First-principles data

Formula	Space group	Case	Method	Remark	Result	experiment
GaAlN2	R3m	-	GGA-PBEsol	-	volume per atom 10.9 Å3/atom	-
K2Te	Fm-3m	+2% biaxial strain in the (001) plane	GGA-PBEsol	-	B0 13 GPa	-
B11 TiAg	P4/nmm	-	r²SCAN	-	bulk resistivity at room temperature 9.7 μΩ cm	-
gray antimony (Sb)	-	-	GGA-PBEsol	-	modulus of rigidity (Hill average) 28.62 GPa; Hill-averaged Young's modulus 70.72 GPa; elastic stiffness constant C11 99.78 GPa; elastic stiffness constant C12 28.55 GPa; elastic stiffness constant C13 27.90 GPa; elastic stiffness constant C33 52.27 GPa	shear modulus = 19.61 GPa (polycrystal, 298 K), Young's modulus = 79 GPa, C11 = 101.3 GPa (single crystal, 295 K), C12 = 34.5 GPa (single crystal, 295 K), C13 = 29.2 GPa (single crystal, 295 K), C33 = 44.5 GPa (single crystal, 298 K)
ScGaN2	P3m1	-1% biaxial strain in the (0001) plane	r²SCAN	doubtful	harmonic average of the effective mass of holes over crystal directions 2.699 m_e	-
rock-salt KBr	Fm-3m	-	PET-OMAD-S (machine-learned potential)	-	polycrystalline Poisson's ratio ν (Hill average) 0.276; longitudinal acoustic velocity (polycrystalline average) 3.001 km s⁻¹; transverse elastic wave velocity in the polycrystal 1.670 km s⁻¹; Debye temperature (elastic) 169.1 K	Poisson's ratio = 0.275 (rock salt, 300 K, Hill average of single-crystal constants, ultrasonic pulse), longitudinal speed of sound = 3.051 km/s (rock salt, single crystal, 300 K, Hill average of single-crystal constants, ultrasonic pulse), transverse speed of sound = 1.7 km/s (at 298 K), Debye temperature = 177 K (calorimetric, low-temperature limit)
β-Li3N	-	-	HSE	-	computed band-gap energy 2.33 eV	Li3N (P6/mmm): band gap = 2.2 eV (300 K)
RhCuAl	F-43m	-	SevenNet-0 (machine-learned potential)	-	elastic stiffness constant C11 143.4 GPa; elastic stiffness constant C12 150.5 GPa; elastic stiffness constant C44 -11.71 GPa	-
NaI	Fm-3m	-	LAK	-	volume per atom 34.0 Å3/atom	volume = 33.90 Å³/atom (diffraction)
CaCuSe2	P4/mmm	-	r²SCAN	doubtful	N(E) within ~0.2 eV of EF 0.270 states/eV per atom	-
Pt5Y	P6/mmm	-	PET-OMAD-S (machine-learned potential)	-	volume per atom 17.7 Å3/atom	-
bcc Ta	-	ε_biax = +0.75% in the (001) plane	GGA-PBEsol	-	phonon resistivity ρph perpendicular to c at room temperature 12.98 μΩ cm; c-axis electron-phonon resistivity at room temperature 12.50 μΩ cm; electron-phonon coupling constant λ 0.953; electron mean free path λ (300 K) 3.621 nm	unstrained Ta (Im-3m): resistivity = 13.1 μΩ cm (293 K), electron–phonon coupling constant = 0.69 (empirical, from tunnelling or Tc measurements); unstrained Ta (bcc, Im-3m): resistivity = 13.1 μΩ cm
VCu3Se4	P-43m	-	GGA-PBEsol	doubtful	⟨ε∞⟩ 8.770; mean phonon thermal conductivity κph at a temperature of 300 K 7.236 W/(m·K); mean κ_lat of the monoisotopic crystal at room temperature 7.404 W/(m·K); directionally averaged long-wavelength refractive index 2.962	thermal conductivity = 7.07 W/(m K) (polycrystal, 99% dense, 323 K, less the electrons' part, laser flash with Dulong-Petit heat capacity)
SnTiMg2O6	R3	-	GGA-PBE	-	B0 147 GPa	-
wurtzite GaN	P63mc	-	r2SCAN+rVV10	-	computed band-gap energy 2.31 eV	band gap = 3.4 eV (hexagonal)
NbAs	I4_1md	-	GGA-PBEsol	-	elastic stiffness constant C44 92.55 GPa; polycrystalline Poisson's ratio ν (Hill average) 0.272; longitudinal acoustic velocity (polycrystalline average) 6.129 km s⁻¹; transverse elastic wave velocity in the polycrystal 3.428 km s⁻¹; Debye temperature (elastic) 440.5 K	Debye temperature = 450 K (Weyl semimetal phase, single crystal, calorimetric, thermal relaxation calorimetry)
Y2C	R-3m	uniaxial [0001] strain of +1.5%	PET-OMat-S (machine-learned potential)	-	lowest zone-centre optic mode frequency (negative when imaginary) 129.1 cm^-1	-
rhombohedral perovskite KO3Nb	-	-	GW (G0W0@PBE)	-	computed band-gap energy 3.48 eV	-
AlAu2Hf	Fm-3m	-	PET-OMAD-S (machine-learned potential)	-	volume per atom 17.5 Å3/atom	-
InP	-	+1.5% equibiaxial strain in (111), other strain components zero	HSE06@PBE	-	computed band-gap energy 1.07 eV	unstrained InP (F-43m): band gap = 1.35 eV (300 K)
rhombohedral Al4C3	R-3m	+2.25% uniaxial strain along [0001], other dimensions held	PET-OMat-S (machine-learned potential)	-	energy difference ΔE with respect to the unstrained lattice 6.066 meV atom⁻¹; longitudinal stress in uniaxial tension (+) or compression (−) 7.256 GPa	-
cubic Li3Sb	-	+1.8% shear, axes [001] and [110]	GGA-PBEsol	-	harmonic average of the effective mass of holes over crystal directions 0.272 m_e; energy difference ΔE with respect to the unstrained lattice 0.889 meV atom⁻¹; stress in shear 0.908 GPa	-
MoZrSi2	R-3m	-	GGA-PBE	-	computed band-gap energy 0.00 eV	-
CaPb3Se4	Pm-3m	-	r²SCAN	-	harmonic average of the effective mass of holes over crystal directions 0.118 m_e	-
K3CsCl4	Pm-3m	-	GW (G0W0@PBE)	-	computed band-gap energy 7.38 eV	-
alpha-LiFeO2-type InLiO2	-	-	GGA-PBEsol	-	elastic stiffness constant C33 89.34 GPa; elastic stiffness constant C44 70.48 GPa; polycrystalline Poisson's ratio ν (Hill average) 0.265; longitudinal acoustic velocity (polycrystalline average) 5.499 km s⁻¹; transverse elastic wave velocity in the polycrystal 3.107 km s⁻¹; Debye temperature (elastic) 464.0 K	-
Rh2CaP2	I4/mmm	-	GGA-PBEsol	without LO-TO splitting	highest-frequency Γ mode without LO–TO splitting 423 cm^-1	-
gamma-MoC	P-6m2	at p = 10 GPa	GGA-PBE	without LO-TO splitting	highest-frequency Γ mode without LO–TO splitting 618 cm^-1	-
rock-salt PbSe	-	uniaxial [001] strain of +3.6%	GGA-PBEsol	-	lowest zone-centre optic mode frequency (negative when imaginary) -43.78 cm^-1	-
ZnO	-	at p = 2.5 GPa	GGA-PBEsol	-	volume per atom 11.7 Å3/atom	ZnO (P63mc) at ambient pressure: volume = 11.90 Å³/atom (298 K, diffraction)
beta1-AlCu3	Fm-3m	ε_biax = +1.6% in the (001) plane	GGA-PBEsol	-	N(E) within ~0.2 eV of EF 0.265 states/eV per atom; ⟨vF⟩ 11.79 10⁵ m/s; ħω_p (directional average) 9.113 eV; intraband plasma energy for polarisation parallel to the basal plane 9.139 eV; Drude ħω_p (c-axis component) 9.061 eV; direction-averaged resistivity scaling figure of merit (ρ0λ) 7.117 10⁻¹⁶ Ω m²	-
TiAgAl	I4mm	-	GGA-PBE	-	computed band-gap energy 0.00 eV	-